K3TaNb2O9 (Cm) by SevenNet-0 (machine-learned potential) (remark: without LO-TO splitting) → highest zone-center phonon 841 cm⁻¹
tetragonal Cu3Ba2LuO6 (P4/mmm, #123), +1.6% [001] uniaxial strain by PBE → volume 15.3 Å³ per atom; vs observed: unstrained Cu3Ba2LuO6 (P4/mmm): volume = 14.55 Å³/atom (diffraction)
tetragonal Al2CuRuNi2 (P-4m2, #115) by PBEsol → lattice constant a 4.120 Å, lattice constant c 5.216 Å, density 6.300 g/cm³, mean distance to the nearest neighbour 2.393 Å, shortest distance from Ni to its first shell of neighbours 2.402 Å, longest distance from Ni to its first shell of neighbours 2.919 Å
trigonal titanium dioxide (TiO2) (P3121, #152) by SCAN → calculated smallest direct gap 3.869 eV; vs observed: TiO2 (anatase, I41/amd): smallest direct gap = 3.5 eV
trigonal NiLiO6Cl (P312, #149), biaxial ε∥ = -1%, (11-20) plane by PBE → calculated band gap 1.09 eV
NbWCo6 (P-6m2), spins alternating (0001) planes by PBEsol (remark: doubtful: it includes the strain energy of another functional's geometry) → energy relative to the ferromagnetic start -1.97 meV per Co atom
trigonal ZnMg2O3 (P-3m1, #164), biaxial ε∥ = +2.4%, (0001) plane by PBE0@PBE → calculated band gap 5.38 eV
ordered GaSe0.5S0.5, 2D sheet by HSE06@PBE → calculated band gap 3.18 eV
orthorhombic Ni2CoRuSi8 (Cmmm, #65) by PET-OMAD-S (machine-learned potential) → volume 13.3 Å³ per atom
orthorhombic BiCuTeCl2 (Cmcm, #63) by rev-vdW-DF2 → electron effective mass 0.35 electron masses
Ti2Ta3Nb3C4 (P3m1), -1.5% uniaxial strain along [0001] by optB88-vdW (remark: doubtful) → density of states within about 0.4 eV of the Fermi level 0.578 states/eV per atom
HfZrO4 (P-4m2), +2.25% shear strain between [110] and [001] by PBE → mean distance to the nearest neighbour 2.065 Å, shortest distance from Hf to its first shell of neighbours 2.058 Å, longest distance from Hf to its first shell of neighbours 2.075 Å